| Compound | Symmetry | Case | experimental value | Functional | Remark | Result |
|---|---|---|---|---|---|---|
| Cd4CuGaO6 | P2/m | at 6 GPa | - | r²SCAN | - | density of states within about 0.4 eV of the Fermi level 0.154 states/eV per atom |
| Co2NiSi6 | Cmmm | - | - | GGA-PBE | - | formation energy -0.45 eV/atom |
| NdFe6SnGe5 | Cmcm | - | - | GGA-PBE | - | volume 15.1 Å³/atom |
| Zr3Co3GeSi2 | P-6 | - | - | GGA-PBE | - | density of states within about 0.2 eV of the Fermi level 0.720 states/eV per atom |
| Eu2MgWO6 | Fm-3m | - | - | PBE+U | - | net magnetic moment 1.40 μB/atom |
| YGa3O6 | R3 | under biaxial strain of -1% in the (0001) plane | - | r2SCAN+D3(BJ)-ATM | - | mean electron effective mass 0.31 m_e |
| MgFeO3 | R-3 | under biaxial strain of -2% in the (0001) plane | - | GGA-PBE | - | net magnetic moment 0.40 μB/atom |
| NbRe3 | P4/mmm | - | - | GGA-PBE | - | density of states within about 0.2 eV of the Fermi level 0.877 states/eV per atom; mean Fermi velocity 5.474 10⁵ m/s |
| SnPt4Se10 | - | free-standing 2D crystal, ε_biax = +2% in plane | - | GFN1-xTB (tight binding) | - | calculated smallest direct gap 1.115 eV |
| In2AlP3 | P3m1 | - | - | HSE06@PBE | - | calculated smallest direct gap 1.974 eV |
| LiCuCl2 | R-3m | at 3 GPa | - | GGA-PBE | - | mean electron effective mass 0.39 m_e |
| Fe2Cu2InAl | P-6m2 | at 5 GPa | - | PW91 | - | density of states at the Fermi level 0.998 states/eV per atom; spin polarisation near the Fermi level -64.94 %; largest spin moment on one atom 2.222 μB |
| HfWS5 | I4mm | at 1 GPa | - | WC | - | volume 33.6 Å³/atom |
| SnHfSiO6 | P2 | +3% strain along the [010] axis, no transverse cell relaxation | - | GGA-PBEsol | - | mean electron effective mass 0.87 m_e |
| Sb4Se3Te3 | P2/m | - | - | PBE+D3(BJ) | - | formation energy -0.19 eV/atom |
| LiCaSn | P-6m2 | - | - | r2SCAN+SOC | - | density of states within about 0.2 eV of the Fermi level 0.361 states/eV per atom |
| rock-salt NbC | Fm-3m | - | volume = 11.16 Å³/atom (diffraction) | GGA-PBE | - | volume 11.3 Å³/atom |
| SnSi4Ge5 | I-4 | -1% uniaxial strain along [001] | - | GFN1-xTB (tight binding) | - | hole mass (harmonic mean over directions) 0.228 m_e; energy relative to the unstrained cell 0.537 meV/atom; uniaxial stress, positive in tension -0.712 GPa |
| ZrSnSe4 | P2/m | +1.5% biaxial strain in the (100) plane | - | PBE+D3(BJ) | doubtful: the k-mesh, or the interpolation on it, may be too coarse | density of states within about 0.2 eV of the Fermi level 0.230 states/eV per atom |
| In2GaAlN4 | Pm | +1% [001] uniaxial strain | - | PET-MAD-S 1.6 (machine-learned potential) | - | energy relative to the unstrained cell 0.910 meV/atom; uniaxial stress, positive in tension 2.171 GPa |
| CrAl3O6 | R3 | - | - | GGA-PBE | - | largest spin moment on one atom 2.800 μB |
| VNiTa2Si2 | Amm2 | at 6 GPa | - | LDA | - | lattice constant a 4.166 Å; lattice constant b 3.349 Å; lattice constant c 11.43 Å; density 10.99 g/cm³; mean distance to the nearest neighbour 2.449 Å; mean distance from the Ni site to its 2 nearest neighbours 2.399 Å |
| Pt2AgZn | Pmmm | - | - | WC | - | calculated band gap 0.00 eV |
| WZ AlAs | - | - | AlAs (zinc blende, F-43m): highest zone-centre phonon = 363 cm⁻¹ (Raman) | MS2 | without LO-TO splitting | highest zone-center phonon frequency 373 cm-1 |